Simulation summary

Crystal  Space group  Case  Theory  Remark  Result  experiment
Ca2 Fe3 O9 Y2  P1, triclinic  -  r²SCAN  -  site magnetic moment (max.) 3.73 Bohr magnetons; magnetization 0.00 T; energetic preference for ferromagnetism over the lowest-lying alternative ordering -5 meV per magnetic atom  -
Cs2 Ge2 Hg3 Te8  C2, monoclinic  -  r²SCAN+rVV10  -  volume per atom 39.1 Å3/atom  -
Li3 O4 V1  Pmn2_1, orthorhombic  -  r²SCAN+rVV10  -  volume per atom 10.3 Å3/atom  volume 10.65 Å³/atom (diffraction)
Ni3 Pt2 Th1  Cmmm, orthorhombic  -  r²SCAN  -  formation enthalpy -0.68 eV atom⁻¹  -
Br1 N1 O3  P2_1/m, monoclinic  -  r²SCAN+D4  -  volumetric mass density 2.77 g cm⁻³; energy above the lowest-energy combination of other phases 69 meV per atom  -
Sr3Os2Tc2O12  R32  -  r²SCAN  -  volume per atom 12.5 Å3/atom  -
Ag3 Ga2 Mg1  P-3m1, trigonal  -  PBE  -  volume per atom 18.0 Å3/atom  -
La1 O3 Pt1  P2_1/c, monoclinic  -  r²SCAN  -  volumetric mass density 9.34 g cm⁻³; energy above the lowest-energy combination of other phases 49 meV per atom; atomization energy per atom 5.82 eV atom⁻¹  -
C2 Na2  C2/m, monoclinic  -  mBJ  -  calculated mBJ band gap indirectness (E_dir − Eg) 0.00 eV  -
Bi1 Fe3  Pm-3m, cubic  -  r²SCAN  -  volumetric mass density 10.17 g cm⁻³; energy above the lowest-energy combination of other phases 386 meV per atom; atomization energy per atom 3.68 eV atom⁻¹; density of states at the Fermi level 0.38 per eV per atom  -
LaAlCO  P4/nmm  -  HSE06  -  calculated min. direct gap 2.19 eV  -
Co1 Fe2 N1 Pd1  P4/mmm, tetragonal  double counting: fixed, kelvin: 600  PBEsol+DMFT at 600 K with a fixed double counting  -  proportion of states on the magnetic ions at the poorer edge of the DMFT band gap, defined as 0 if the gap is absent or set by a broad band 0.0 %  -
La1 O6 Pb1 Sb1  P6_322, hexagonal  -  HSE06  -  calculated bandgap 3.64 eV  -
La2 Rb2 Te5 Zn1  Cmcm, orthorhombic  -  PET-MAD, harmonic (on a structure that the potential relaxed and DFT didn't)  -  minimum optical mode frequency at Γ from a machine-learning force field (MLFF, imaginary modes negative) 5 cm-1; ML-potential frequency of the top Gamma-point phonon excluding the LO shift 188 cm-1; minimum phonon frequency over cell-doubling q-points with a machine-learned interatomic potential (negative values denote imaginary frequencies) 7 cm-1; largest imaginary phonon frequency from a machine-learning potential (given as negative, 0 if none) 0 cm-1; maximum phonon frequency (machine-learning potential) 188 cm-1; ⟨ωph⟩ (ML potential) 88 cm-1  -
Cs2S  P63/mmc  -  HSE06+D3  -  net magnetization 0.00 μB/atom  -
Ba1 F5 K1 Mg1  P4/nmm, tetragonal  -  an optimally tuned hybrid (PBE-based)  -  optimally tuned short-range exact-exchange fraction 40.5 %; second central moment of the Wannier function used in the tuning procedure 0.96 Å²  -
CrMoO3  R-3  -  r²SCAN+rVV10  -  net magnetization 0.00 μB/atom  -
CaEu2H6  P-6  -  r²SCAN+rVV10  -  formation enthalpy -0.70 eV atom⁻¹  -
Rb3Ir4Te8  R-3m  -  r²SCAN  -  net magnetization 0.00 μB/atom  -
Na1 O3 V1  P2_1/m, monoclinic  treated as non-magnetic  r²SCAN  -  volumetric mass density 2.81 g cm⁻³; atomization energy per atom 5.34 eV atom⁻¹  Na1 O3 V1 (β, metamunirite, Pnma): density 2.92 g/cm³ (calculated from unit cell, X-ray)
Pd2 Sb2 Sm1  P4/nmm, tetragonal  -  r²SCAN  4f moments left out  net magnetization 0.00 μB/atom  -
B1 C3 Li2  P6/mmm, hexagonal  -  PBE  -  volume per atom 7.2 Å3/atom  -
Cd2 Mg1 O6 W1  R3, rhombohedral  -  r²SCANh  -  volume per atom 11.5 Å3/atom  -
Cl9 La2 Lu1  P6_3, hexagonal  -  DD-r²SCANH with spin-orbit coupling  -  calculated bandgap 7.99 eV  -